Computed values

HSE06+D3 gives C10H8As3O6Ta (No. 5) a V/N of 14.0 Å³ per atom. HSE06 gives Mn2Cd2SSe3 (No. 1) (+2.4% uniaxial deformation along [001], cell otherwise fixed) an electron effective mass m* of 0.19 m_e. PBEsol predicts that strontium acetylide (No. 12) has a closest interatomic contact involving strontium of 2.735 angstrom. SCAN+rVV10 predicts that CaBa4O5 (No. 87) has a V/N of 19.5 Å³ per atom. HSE06 gives Mo2Ta4C3 (No. 156) (remark: without LO-TO splitting) a highest-frequency Γ mode without LO–TO splitting of 685 1/cm. PET-OMat-S (machine-learned potential) predicts that RbCN (No. 160) (remark: without LO-TO splitting) has a highest-frequency Γ mode without LO–TO splitting of 2094 1/cm. LAK gives CuRhTi6 (No. 139) a density of electronic states g(E) within roughly 0.2 eV on either side of the Fermi level of 0.883 states/eV per atom. LDA gives AuCu2S2 (I4/mmm) a density of electronic states g(E) within roughly 0.2 eV on either side of the Fermi level of 0.193 states/eV per atom. r2SCAN+SOC gives AlHg7 (No. 225) a V/N of 23.3 Å³ per atom. PBEsol predicts that TaCo (Pm-3m) (-3% biaxial strain in the (001) plane) (remark: not the ground state) has a total magnetic moment per atom of 0.45 μB per atom. r2SCAN gives MoOBr4 (No. 79) a theoretical minimum direct band gap of 0.772 eV. PBEsol gives Ni3Pt5 (No. 65) (magnetic ordering: ferromagnetic) a total magnetic moment per atom of 0.36 μB per atom. rev-vdW-DF2 predicts that SnHgCu2SeTe3 (No. 8) (remark: doubtful: it includes the strain energy of another functional's geometry) has an E_f of -0.13 eV per atom. HSE06 gives Na2MgI4 (Cmmm) a V/N of 37.1 Å³ per atom. AK13 predicts that Ga2SbPAs2 (Imm2) (remark: doubtful: the gap is so narrow that the bands may be inverted) has a mh* (harmonic average over directions) of 0.302 m_e. TM predicts that ditantalum pentoxide (No. 12) (under 3 GPa) has a strong-absorption edge at α = 10 × 10⁴ cm⁻¹ of 3.293 eV, a 589 nm reflectivity of 18.57 %, a refractive index at 589 nm of 2.515, an imaginary part of the refractive index at 589 nm of 0.002, a refractive index at 193 nm of 1.928 and an imaginary part of the refractive index at 193 nm of 1.212. Experimentally, Ta2O5 (phase not stated) at ambient pressure has a refractive index of 2.27 (at 488 nm). r2SCAN gives VAu2 (Cmcm) (+3.6% biaxial strain in the (010) plane) (remark: doubtful: the result may have an error that comes from the set-up or the analysis) a largest single-site spin moment (m_max) of 2.363 μB. r2SCAN predicts that TaRu2Al5 (I4/mmm) has a density ρ of 7.258 g/cm3, a ⟨dNN⟩ of 2.557 angstrom, an a of 4.125 angstrom, a length of lattice vector c of 13.93 angstrom and an average nearest-neighbor distance at the 12-coordinate Ru site of 2.670 angstrom. SOGGA11 gives HgZnPd12Fe2 (No. 139) (spins antiparallel between neighbouring (101) planes) a total magnetic moment per atom of 0.00 μB per atom. PET-OMat-S+D3(BJ) (machine-learned potential) gives AlGaRh2Fe2Ti2 (No. 115) a K0 of 206 GPa. r2SCAN predicts that cubic perovskite HgRbF3 has a V/N of 18.9 Å³ per atom. Experimentally, it has a volume of 17.86 Å³/atom (diffraction). r2SCAN predicts that WYO4 (No. 65) has an E_f of -2.85 eV per atom. r2SCANh predicts that HgKPS4 (No. 82) has a theoretical minimum direct band gap of 3.380 eV. B1WC predicts that YBO2Se (No. 36) (uniaxially strained by -1.2% along [010]) has a theoretical band gap Eg of 3.34 eV. In the lab, unstrained YBO2Se (Cmc21) shows a band gap of 3.45 eV (optical).